compound; symmetry; case; theory; remark; result; measured
potassium tetrathiophosphate (K3PS4); #217; -; SOGGA11-X; -; calculated smallest direct gap 5.827 eV; -
LaFe2C2; I4/mmm; -; HSE06; -; bulk modulus 176 GPa; -
La2Ge2Se; R-3m; -; PBEsol; -; volume 25 Å³ per atom; -
hexagonal diamond Si; P63/mmc; -1.5% biaxial strain in the (0001) plane; EDIP (force field); -; volume 20 Å³ per atom; unstrained Si (Fd-3m): volume 20.02 Å³/atom (298 K, diffraction)
AgCo2Al3; #123; -; HSE06; -; energy of formation -0.3 eV per atom; -
Rb2NaInI4; #10; -; evGW0@r2SCAN; -; calculated band gap 4.7 eV; -
Ni2SnO4; #227; -; SevenNet-l3i5 (machine-learned potential); not the ground state; lowest optical phonon at the zone centre (negative if imaginary) 120.8 cm⁻¹; -
ordered Mo0.25W0.75; #10; -; PBEsol+SOC; -; calculated band gap 0.0 eV; -